First-principles data

When InGa3TeSe3 [P3m1] (-0.8% biaxial strain in the (0001) plane) is calculated with PBEsol+D3(BJ), the computed VBM–CBM gap is 0.48 eV. We ran r2SCANh on TiWTe8 [P422] (+1.2% isotropic strain within the (001) plane) and found that its computed VBM–CBM gap is 0.00 eV. We ran HSE06 hybrid DFT on double perovskite MgBa2TeO6 and found that its computed VBM–CBM gap is 3.94 eV. When SrAg2ZrS4 [Cmm2] is calculated with HSE06 hybrid DFT, the computed VBM–CBM gap is 1.97 eV. We ran DFT (PBE) on Zr3Te4 [R-3m] and found that its computed VBM–CBM gap is 0.00 eV. When ordered In0.5Al0.5Sb [R3m] is calculated with HSE06 hybrid DFT, the computed VBM–CBM gap is 0.86 eV. When cuprous aluminum tetrachloride [P2/m] (uniaxial strain ε = +1.2% along [100]) is calculated with HSE06 hybrid DFT, the computed VBM–CBM gap is 3.58 eV. In experiments on unstrained CuAlCl4 (P-42c), the optical gap is 4.39 eV (powder, diffuse reflectance). We ran RPBE on ScTiN2 [Pmmn] and found that its computed VBM–CBM gap is 0.00 eV. We ran DFT-LDA on ordered W0.25Mo0.75Te2 [P-6m2] and found that its computed VBM–CBM gap is 0.71 eV. When ordered Zr0.5Ti0.5O2 [I-4m2] (+2% isotropic strain within the (001) plane) is calculated with PBEsol+D3(BJ)-ATM, the computed VBM–CBM gap is 2.09 eV. Experiment gives unstrained Zr0.5Ti0.5O2 (alloy, Pbcn) a band gap of 3.65 eV (diffuse reflectance at room temperature). When TaWO5 [Amm2] (+4.5% biaxial strain parallel to (100), zero out-of-plane strain) is calculated with DFT (PBEsol), the computed VBM–CBM gap is 0.00 eV. We ran DFT (PBEsol) on K3Li3PAs [R3m] (+1.6% isotropic strain within the (0001) plane) and found that its computed VBM–CBM gap is 0.98 eV. We ran PBE+D4 on HgZnSTe [P3m1] and found that its computed VBM–CBM gap is 0.00 eV. We ran DFT-LDA on ordered InP0.25As0.75 [Pmm2] and found that its computed VBM–CBM gap is 0.00 eV. We ran DFT (PBEsol) on baddeleyite-type titanium dioxide [P21/c] and found that its computed VBM–CBM gap is 2.20 eV. In experiments on TiO2 (anatase, I41/amd), the band gap is 3.2 eV (bulk value). When Sc2InN3 [P-3m1] is calculated with DFT (PBE), the computed VBM–CBM gap is 1.03 eV. We ran DFT (PBE) on Hf2Zr3MoN6 [Cm] (-2.25% biaxial strain parallel to (100), zero out-of-plane strain) and found that its computed VBM–CBM gap is 0.00 eV. We ran PBE0 on SnSi2O6 [C2] (at p = 9 GPa) and found that its computed VBM–CBM gap is 5.88 eV. We ran r2SCAN meta-GGA on ThFe2H2 [P6/mmm] and found that its computed VBM–CBM gap is 0.00 eV. When Ni3GeS4O [P-6m2] is calculated with HSE06 hybrid DFT, the computed VBM–CBM gap is 0.00 eV. When K2AgSbBr6 [Fm-3m] is calculated with r2SCAN meta-GGA, the computed VBM–CBM gap is 1.05 eV. We ran PW91 on SnGeSe4 [P21/c] (+0.8% uniaxial strain along [010]) and found that its computed VBM–CBM gap is 0.00 eV. We ran DFT (PBEsol) on Sn2SiGeO8 [Pmmm] (+1% biaxial strain parallel to (001), zero out-of-plane strain) and found that its computed VBM–CBM gap is 0.87 eV. We ran r2SCANh on SnZrO3 [Pm-3m] (started as Pmmm) and found that its computed VBM–CBM gap is 2.70 eV.